Simulation summary

Task: estimate the MACE-MPA-0+D3(BJ) (machine-learned potential) result for HfZr3P4I4 (P3m1).
Answer: B_0 26 GPa

Task: estimate the PBEsol result for the (100) surface of Si3GeSn2 (I-4m2) (4.1 Å film, hydrogen-capped).
Answer: surface formation energy with respect to the bulk and H2 molecules 0.261 J/m²

Q: What does PBE give for the (11-20) facet of RuRh (R-3m) (6.7-Å-thick slab)?
A: The calculated VBM–CBM gap is 0.00 eV.

Q: What does rVV10 give for Na2Zn2AsSb (P4mm) (remark: doubtful: it includes the strain energy of another functional's geometry)?
A: The formation energy is -0.32 eV per atom.

Q: What does PBEsol give for VPtSi (F-43m)?
A: The volume is 15.9 Å^3/atom.

Task: estimate the PBEsol result for ScInGa2O6 (P-3m1) (remark: without LO-TO splitting).
Answer: highest Γ-point phonon frequency 667 cm^-1

Task: estimate the PBEsol result for the Si(Ga) defect (site 2 of 2) in Ga2AlInO6 (R3) (on 1 of 8 sublattice sites).
Answer: substitution energy E_sub -0.12 eV

Task: estimate the rSCAN result for a nanosheet of InGaSSe (R3m) (N = 3 layers) (remark: doubtful).
Answer: IP 6.49 eV

Task: estimate the WC result for the (001) facet of rock-salt TiC (8.6-Å-thick slab).
Answer: electron work function 4.47 eV
Measurements on it find a work function of 3.8 eV ((001) face, experiment quoted from Oshima et al.).

Q: What does LDA give for the neutral Va(S) defect (site 4 of 6) in WMo3S6Se2 (P3m1) (cell size N_atoms = 36) (remark: doubtful)?
A: The total spin magnetic moment of the cell is 0.110 μ_B and the largest single-site spin moment (m_max) is 0.032 μ_B.

Q: What does PET-MAD-S 1.6+D3(BJ) (machine-learned potential) give for HfZrTiS6 (R3)?
A: The volume is 21.3 Å^3/atom.

Task: estimate the LAK result for the Sb(Si) defect (site 1 of 2) in TiSiC2 (P3m1) (on 1 of 8 sublattice sites) (remark: doubtful: it includes the strain energy of another functional's geometry).
Answer: substitution energy E_sub 2.60 eV

Task: estimate the PBEsol result for the (11-20) surface of CdZnS2 (P3m1) (3.9 Å film).
Answer: mean NN distance 2.296 Å, film thickness (nucleus to nucleus) 2.542 Å and shortest interatomic distance 2.243 Å

Q: What does r²SCAN+D3(BJ)-ATM give for the (110) facet of zircon-type HfSiO4 (11.6-Å-thick slab)?
A: The γ_surf is 1.65 J/m².

Task: estimate the LDA result for the neutral Va(Zn) defect in ordered Mg0.75Zn0.25O (Pm-3m) (vs. pure elements, 32 atoms/cell) (remark: doubtful: it includes the strain energy of another functional's geometry).
Answer: E_form 4.71 eV

Q: What does PBE give for Cu4Zn (I4/m)?
A: The DOS within ~0.2 eV of E_F is 0.290 states/eV per atom.

Task: estimate the mBJ result for Si substituting for N in wurtzite AlN (P63mc) (1 in 18).
Answer: total spin magnetic moment of the cell 1 μ_B and largest single-site spin moment (m_max) 0.248 μ_B

Task: estimate the SevenNet-l3i5 (machine-learned potential) result for Sn3PbS4 (Pm-3m) (remark: doubtful: the cell and its end members may not have kept one structure).
Answer: mixing enthalpy with respect to Fm-3m PbS and Fm-3m SnS 4.398 meV per atom

Q: What does PBE give for Ga2AlPAs2 (Imm2)?
A: The a is 4.008 Å, the b lattice parameter is 4.010 Å, the c is 16.95 Å, the density ρ is 4.234 g/cm^3, the mean NN distance is 2.441 Å and the shortest interatomic distance is 2.405 Å.

Q: What does PBEsol give for the (001) facet of FeB-type TiSi (Pnma) (7.4-Å-thick slab)?
A: The DOS within ~0.2 eV of E_F is 0.990 states/eV per atom.

Task: estimate the PBE result for TiZr2NbO8 (Pmmm) (remark: doubtful: the run may have ended in a false, metastable or unconverged electronic or spin state).
Answer: net magnetic moment μ 0.00 μB per atom

Task: estimate the LDA result for a sheet of GaTe (R3m) (3 layers) (remark: doubtful).
Answer: conduction band minimum below the vacuum level 4.41 eV

Task: estimate the PBEsol result for Ba substituting for K in K2NiO2 (I4/mmm) (under -1% of biaxial strain in the (001) plane, 1 in 10).
Answer: total spin magnetic moment of the cell 9 μ_B and largest single-site spin moment (m_max) 1.141 μ_B

Q: What does PBE give for the (11-20) facet of MgZnSSe (P3m1) (10.1-Å-thick slab)?
A: The conduction band minimum below the vacuum level is 3.59 eV.